crystal  space group  system  measured  method  remark  result
La4Te3S  R-3m  neutral V_Te center (site 2 of 2), 32-atom supercell, elemental reference states  -  HSE  doubtful: it includes the strain energy of another functional's geometry  defect formation energy 4.06 eV
ZrSe2 (zirconium diselenide)  R-3m  -  ZrSe2 (P-3m1): smallest direct gap 1.61 eV  HSE06+D3  -  calculated smallest direct gap 1.852 eV; hole mass (harmonic mean over directions) 0.278 m_e
TaAlCo2Cu2  Imm2  -  -  vdW-DF3-opt1  -  density of states within about 0.4 eV of the Fermi level 0.750 states/eV per atom
L21 Co2TiSi  -  -  -  GGA-PBEsol  -  density of states within about 0.4 eV of the Fermi level 0.577 states/eV per atom; spin polarisation near the Fermi level -3.70 %; largest spin moment on one atom 0.963 μB
NiVLaP2  I-4m2  neutral v_P center, 25-atom supercell, elemental reference states  -  HSE  doubtful: it includes the strain energy of another functional's geometry  defect formation energy 3.52 eV
AlGa4As4Sb  R3m  Sn_Al center, sublattice concentration 1/4  -  r²SCAN  doubtful  substitution energy 1.72 eV
Al3In2P4Sb  Cm  neutral H_i center, 30-atom supercell, elemental reference states  -  GGA-PBEsol  -  defect formation energy 1.65 eV
ScZrSi  P4/nmm  -  -  HSE03  -  density of states within about 0.4 eV of the Fermi level 0.569 states/eV per atom
AuCo2S4  I4_1/amd  neutral V_Au center, 28-atom simulation cell  -  r²SCAN  -  density of states within about 0.4 eV of the Fermi level 0.510 states/eV per atom
CaSrSe2S2  Pnc2  -  -  GGA-PBEsol  -  bulk modulus 53 GPa
Ga2La  Fd-3m  -  -  r2SCAN+D3(BJ)  -  density of states within about 0.4 eV of the Fermi level 0.474 states/eV per atom
GaRh3  Pmmn  (100) face, film thickness 6.6 Å  -  GGA-PBEsol  -  density of states within about 0.2 eV of the Fermi level 1.213 states/eV per atom
CoZrC  P-62m  (10-10) face, film thickness 20.6 Å  -  HSE12s  doubtful: it includes the strain energy of another functional's geometry  surface energy 2.22 J/m2
BiCuAuIn  P3m1  (11-20) face, film thickness 8.7 Å  -  DFT-LDA  -  work function 4.65 eV
Cd3ZnS2Te2  P3m1  (11-20) surface, 8.5 Å film  -  N12-SX  -  calculated smallest direct gap 2.478 eV
Ga8Pd6Mg  -  thin (10-11)-oriented layer, thickness: approx. 12 Å, indexing: ordered cell, substitution: Al for outermost Ga  -  GGA-PBEsol  -  work function 4.48 eV